DFT results

Mg2ZnCd3SSe5 (space group No. 156) was studied in PBE+D3(BJ) (remark: doubtful: it includes the strain energy of another functional's geometry), where its formation energy per atom equals -0.77 eV/atom.
SrCaBrCl3 (space group No. 160) was studied in MACE-MPA-0 (machine-learned potential), where its formation energy per atom equals -2.45 eV/atom.
Within PET-OMAD-S+D3(BJ) (machine-learned potential), a 2D form of Sn5S3Se7 (space group No. 8) (1-layer slab) is found to have a formation energy per atom of -0.29 eV/atom.
ReSTe (space group No. 160) was studied in r2SCAN+rVV10+SOC, where its formation energy per atom equals -0.05 eV/atom.
CaHCl (space group P63/mmc) was studied in PET-MAD-S 1.6 (machine-learned potential), where its formation energy per atom equals -1.68 eV/atom. Experimentally, CaHCl (P4/nmm) has a formation enthalpy of -504.2 kJ/mol, or -1.742 eV per atom (at 298 K).
Sr4H7F (space group No. 215) was studied in PET-MAD-S 1.6 (machine-learned potential), where its formation energy per atom equals -1.10 eV/atom.
Within GGA-PBEsol, Li2AuGa (space group No. 216) is found to have a formation energy per atom of -0.52 eV/atom.
Si3GeS4Se4 (space group No. 1) was studied in PET-OMAD-S+D3(BJ) (machine-learned potential), where its formation energy per atom equals -0.50 eV/atom.
Sn4S5Te2Se (space group Cm) was studied in GGA-PBEsol, where its formation energy per atom equals -0.33 eV/atom.
Within r²SCAN, MgZnSn2O6 (space group No. 146) is found to have a formation energy per atom of -2.02 eV/atom.
LuZrPtAu3 (space group No. 8) was studied in SevenNet-l3i5 (machine-learned potential), where its formation energy per atom equals -0.86 eV/atom.
HfPt2Se3S2Te (space group No. 8) was studied in PBE+D3(BJ), where its formation energy per atom equals -0.64 eV/atom.
Within GGA-PBEsol, a 2D form of Hf2TiZrSe7Te is found to have a formation energy per atom of -1.19 eV/atom.
A 2D form of Sb2S3 (space group No. 166) (1-layer slab) was studied in PBE+D3(BJ), where its formation energy per atom equals -0.29 eV/atom.
A 2D form of HfSn2TeSe5 was studied in LDA (remark: doubtful: it includes the strain energy of another functional's geometry), where its formation energy per atom equals -0.51 eV/atom.
Ge2Bi3SbTe8 (space group No. 6) was studied in LDA (remark: doubtful: it includes the strain energy of another functional's geometry), where its formation energy per atom equals -0.15 eV/atom.
Within PET-OMAD-S+D3(BJ) (machine-learned potential), Mg3Zn4CdS8 (space group No. 6) is found to have a formation energy per atom of -1.06 eV/atom.
Within PET-MAD-S 1.6+D3(BJ) (machine-learned potential), Si3C2Ge (space group No. 5) is found to have a formation energy per atom of 0.09 eV/atom.
TaMo2SnS8 (space group No. 187) was studied in LDA, where its formation energy per atom equals -0.84 eV/atom.
Pb5S4Se (space group Immm) was studied in r²SCAN (remark: doubtful: it includes the strain energy of another functional's geometry), where its formation energy per atom equals -0.69 eV/atom.
Within MACE-MPA-0 (machine-learned potential), a 2D form of Fe2SSe (space group No. 99) (1-layer slab) (remark: doubtful: it includes the strain energy of another functional's geometry) is found to have a formation energy per atom of -0.38 eV/atom.
Within r2SCAN+rVV10, TiNiGe2 (space group No. 31) (remark: doubtful: it includes the strain energy of another functional's geometry) is found to have a formation energy per atom of -0.32 eV/atom.
Within rVV10, CrB-type CaSi (remark: doubtful: it includes the strain energy of another functional's geometry) is found to have a formation energy per atom of -0.52 eV/atom. Experiment gives CaSi (Cmcm) a formation enthalpy of -99.21 kJ/mol (powder, 298 K, Knudsen effusion mass spectrometry and microbalance).
Fe5ZnO8 (space group No. 216) was studied in GGA-PBEsol (remark: not the ground state), where its formation energy per atom equals -1.30 eV/atom.